Task: estimate the HSE06 result for InGaAl2O6 [R3m].
Answer: calculated widest gap near the Fermi level 4.119 eV and calculated gap between filled and empty levels 4.119 eV

Q: What does EAM (force field) give for γ-CuTi-type AgTi?
A: The volume is 17.7 Å³ per atom.
Experiment gives AgTi (P4/mmm) a volume of 17.17 Å³/atom (diffraction).

Task: estimate the PBEsol result for Au2Pd3Ca (0001) [No. 166] (14.0 Å thick film).
Answer: work function 3.79 eV

Task: estimate the r²SCAN result for a Ge_Si center in RuTa2Si2 [No. 12] (1 out of 12).
Answer: substitution energy 0.92 eV

Q: What does rVV10 give for a two-dimensional crystal of GaIn3Se4 [No. 8] (2-layer stack) (remark: doubtful)?
A: The electron affinity is 4.91 eV.

Q: What does HSE06+D3(BJ) give for a Ta_Sn (q = 0) center in Sn2TaS4Se2 [No. 12] (27 atoms/cell)?
A: The density of states within about 0.4 eV of the Fermi level is 0.244 states/eV per atom.

Q: What does r2SCAN+D3(BJ)+SOC give for the (010) surface of η-AuSn4 [Ccce] (11.7 Å film)?
A: The surface energy is 0.60 J/m².

Task: estimate the r²SCAN result for an Al_Pd center in Nb2PdS4Se2 [No. 12] (1 out of 5) (remark: doubtful: it includes the strain energy of another functional's geometry).
Answer: substitution energy -0.59 eV

Task: estimate the r²SCAN result for a Sb_Sn center in SnNiNb [No. 194] (1 out of 12).
Answer: substitution energy 0.04 eV

Task: estimate the r²SCAN result for Sn4GeSiC2 [No. 6].
Answer: mean distance from Ge to its nearest neighbour 2.023 Å and mean distance from Sn to its nearest neighbour 2.415 Å

Q: What does HSEsol give for Al2CuAg3 (110) [No. 99] (10.7 Å thick film)?
A: The calculated band gap is 0.00 eV.

Q: What does r2SCAN+SOC give for the (11-20) surface of LaPd2Ga [R-3m] (6.6 Å film)?
A: The calculated band gap is 0.00 eV.

Task: estimate the r2SCAN+rVV10 result for a V_Lu (q = 0) center in LuYO3 [No. 161] (30-atom cell, chemical potentials of the pure elements).
Answer: formation energy 14.34 eV

Q: What does MVS give for a (10-10) film of Ni2InGa2 (about 11 Å thick (on the ordered crystal's own axes), with Al for the outermost Ga)?
A: The work function is 4.83 eV.

Task: estimate the r²SCAN result for a V_Ni (q = 0) center in NiCo2Mo [No. 139] (32-atom cell, chemical potentials of the pure elements) (remark: doubtful: the cells may differ in a second way, such as a distortion that only some of them made, so their differences needn't come from the stated change).
Answer: formation energy 1.68 eV

Task: estimate the r²SCAN result for a V_Zn (q = 0) center in CdZn2Te3 [No. 36] (36 atoms/cell).
Answer: mean outward shift of the defect site's first shell of neighbours -0.123 Å and largest shift of a host atom 0.169 Å